AgBi2F12 (P-1): calculated and measured properties

Volume
- calculated, GGA-PBE: 17.98 Å³/atom
- calculated, r²SCAN+rVV10: 14.24 Å³/atom
- calculated, r²SCAN+D4: 14.63 Å³/atom
- measured: 15.20 Å³/atom (diffraction)